{"formula": "Hf2ZrMoN4", "sg": "P3m1", "case": "at 5 GPa", "xc": "GGA-PBEsol", "volume [A^3/atom]": 11.2}
{"formula": "Ru₂Ga", "sg": "P6₃/mmc, No. 194", "xc": "MACE-MPA-0 (machine-learned potential)", "volume [A^3/atom]": 14.1}
{"formula": "ThCr2Si2-type BaPd₂As₂", "sg": "I4/mmm, No. 139", "xc": "vdW-DF", "volume [A^3/atom]": 23.4}
{"formula": "2H-CuGaO₂", "sg": "P6₃/mmc, No. 194", "case": "-1.5% (0001) biaxial strain", "observed": "unstrained CuGaO2 (R-3m): volume 11.32 Å³/atom (diffraction)", "xc": "GGA-PBE", "volume [A^3/atom]": 11.2}
{"formula": "ordered Mg₀.₅Cd₀.₅F₂", "sg": "Cmmm, No. 65", "case": "+0.5% (001) biaxial strain", "xc": "GGA-PBE", "volume [A^3/atom]": 13.7}
{"formula": "CoAl", "sg": "R-3m", "case": "-1% biaxial strain in the (0001) plane", "xc": "MACE-MPA-0 (machine-learned potential)", "volume [A^3/atom]": 12.0}
{"formula": "Li₂Au₃H₆", "sg": "C2/m, No. 12", "xc": "optB88-vdW", "volume [A^3/atom]": 12.2}
{"formula": "PdNi₃Si₄", "sg": "Pm, No. 6", "case": "+0.75% (001) biaxial strain", "xc": "PET-OMat-S (machine-learned potential)", "volume [A^3/atom]": 13.0}